Crystal & Symmetry & Case & Method & Modulus of rigidity [GPa] & Tensile modulus [GPa] & lab value \\
\hline
Ti4AlC3 & P63/mmc & - & r²SCAN & 150 & 353 & - \\
CoBe₃O & P-4m2 & nonmagnetic calculation & r²SCAN & 109 & 270 & - \\
tetragonal BiCoO₃ & - & - & r²SCAN & 40 & 104 & - \\
W2MoN6 & P-62m & - & r²SCAN & 233 & 577 & - \\
LiTa₃N₄ & Pnnm & - & r²SCAN & 211 & 509 & - \\
LaTh3Co8 & P-4m2 & - & r²SCAN & 28 & 76 & - \\
Cr₃Pt₄Ga & P4/mmm & - & r²SCAN & 95 & 244 & - \\
Cr₃SiP₂ & Pnma & - & r²SCAN & 82 & 193 & - \\
RuO2 & P42/mnm & - & r²SCAN & 109.1 & 288 & - \\
Bi₂SbSe₃ & P-3m1 & - & r2SCAN+D4 & 19 & 47 & - \\
CsCuFe₂Se₄ & Ccc2 & - & r²SCAN & 11 & 27 & - \\
Zn₃(PO₄)₂ & P2₁/c & - & r²SCAN & 43 & 113 & - \\
ScNiCuGa & F-43m & - & r²SCAN & 40 & 110 & - \\
NbMnC₂ & R-3m & - & r²SCAN & 181 & 439 & - \\
perovskite BaZrS3 & Pnma & - & r²SCAN & 31 & 77 & Young's modulus = 84.2 GPa (single crystal, nanoindentation) \\
Mg₁₁V₅O₁₆ & Pm & - & r2SCAN+U & 125 & 301 & - \\
MgZn3Se4 & P-43m & - & r²SCAN & 26 & 67 & - \\
MgScV₂MoN₅ & P6₃mc & - & GGA-PBEsol & 158 & 396 & - \\
Ti₃Mn₃GeSi₂ & P-62m & - & r²SCAN & 77 & 191 & - \\
SrCuGaN₂ & P3m1 & - & r²SCAN & 44 & 117 & - \\
Fe₄SiCl₁₂F₄ & F-43m & - & r2SCAN+U+rVV10 & 23 & 57 & - \\
ScMn₂Si & C2 & - & r²SCAN & 75 & 175 & - \\
ordered Ba₀.₅Ca₀.₅B₂C₂ & P4/nbm & - & r²SCAN & 94 & 228 & - \\
CdI2-type CoO₂ & - & - & r2SCAN+U+rVV10 & 43.7 & 110 & - \\